rSCAN predicts that ordered CdTe₀.₂₅Se₀.₇₅ (#215) has a calculated smallest direct gap of 0.944 eV.
PBE gives Ge3Si3N8 (R3) (+0.5% uniaxial strain along [0001]) a calculated smallest direct gap of 2.881 eV.
HSE06@PBE predicts that In₂GaAlN₄ (#8) (+2% equibiaxial strain in (001), other strain components zero) has a calculated smallest direct gap of 1.529 eV.
PBE gives wurtzite Si₀.₅Ge₀.₅ a calculated smallest direct gap of 0.467 eV.
HSE06 predicts that ordered AlP₀.₅As₀.₅ (#160) has a calculated smallest direct gap of 2.905 eV.
PBE0 gives PbGeSSe (#6) ((001) in-plane biaxial strain of +2.4%) a calculated smallest direct gap of 1.998 eV.
LDA gives BiSbTe₃ (#160) (remark: doubtful: the gap is so narrow that the bands may be crossed or inverted) a calculated smallest direct gap of 0.042 eV.
GW (G₀W₀@PBE) predicts that K₂NaCl₃ (#164) has a calculated smallest direct gap of 7.858 eV.
HSE06 gives wolframite-type ScTaO4 (P2/c) a calculated smallest direct gap of 5.796 eV.
Experimentally, unstrained AlP (F-43m) has a smallest direct gap of 3.6 eV (298 K, at zone centre). GW (G₀W₀@LDA) predicts that wurtzite AlP (P63mc) (-2.4% biaxial strain in the (11-20) plane) has a calculated smallest direct gap of 2.998 eV.
rev-vdW-DF2 gives Sn2OH2 (C2/m) (+1.5% biaxial strain in the (010) plane) a calculated smallest direct gap of 0.398 eV.
In experiments on BN (hexagonal (h-BN), P63/mmc), the smallest direct gap is 6.4 eV (film, 300 K, photocurrent spectroscopy). LDA gives h-BN (P63/mmc) (+0.75% biaxial strain in the (0001) plane) a calculated smallest direct gap of 3.312 eV.